DFT results

BaHfS₃ [P3m1] by DFT-PBEsol -> bulk modulus B0 68 GPa
FeCo2Ni [Pmm2] by MEAM (force field) -> bulk modulus B0 205 GPa
HfRuSi₂ [Pmma] by SevenNet-l3i5 (machine-learned potential) -> bulk modulus B0 147 GPa
gamma-Ge₃N₄ by DFT-PBE -> bulk modulus B0 199 GPa [measured: bulk modulus 295 GPa (powder, high-pressure equation of state)]
Mo₃InS₃ [P6₃/m] by DFT-r2SCAN -> bulk modulus B0 41 GPa
FePdB₂ [Pmc2₁] by SevenNet-l3i5 (machine-learned potential) (remark: doubtful: it relaxed to a cell whose proportions differ from the given one's by over 8%) -> bulk modulus B0 217 GPa
AuGa₂ [Fm3̄m] by optB86b-vdW -> bulk modulus B0 76 GPa
ordered Ga₀.₇₅Al₀.₂₅N [Pm] by DFT-r2SCAN -> bulk modulus B0 201 GPa
ZnSiN2 [P3m1] by optB88-vdW -> bulk modulus B0 163 GPa
WTeO₆ [P4mm] by DFT-PBEsol -> bulk modulus B0 203 GPa
As2Se3 [C2/m] by PBE+D3(BJ) -> bulk modulus B0 34 GPa [measured: As2Se3 (amorphous): bulk modulus 14 GPa (adiabatic)]
ordered CdS₀.₅Se₀.₅ [P4̄m2] by DFT-PBEsol -> bulk modulus B0 58 GPa